Measurements on Fe3Se4 (C2/m) find a saturation moment per atom of 0.1286 μB (powder, experimental value quoted from Lambert-Andron 1969). According to DFT-PBEsol, Fe3Se4 (C2/m) has a net magnetic moment μ of 0.43 Bohr magnetons per atom.
At the MACE-MPA-0 (machine-learned potential) level, AgPt2ScO4 (Immm) (remark: doubtful: it relaxed to a cell whose proportions differ from the given one's by over 8%; without LO-TO splitting) shows a highest Γ-point phonon frequency of 655 1/cm.
At the DFT (r2SCAN) level, Ni3PtSi4 (Pm) (uniaxially strained by -2.4% along [001]) shows a unit-cell parameter a of 5.237 Å, a cell parameter along the b axis of 3.459 Å, a unit-cell parameter c of 5.568 Å, a D_calc of 7.959 g/cm^3, an average nearest-neighbor distance of 2.292 Å and a minimum first-shell distance around Si of 2.232 Å.
According to PET-OMAD-S (machine-learned potential), Cu2ZnHfS4 (I-4) (uniaxially strained by +1% along [110]) has an atomic volume of 19.2 A^3/atom.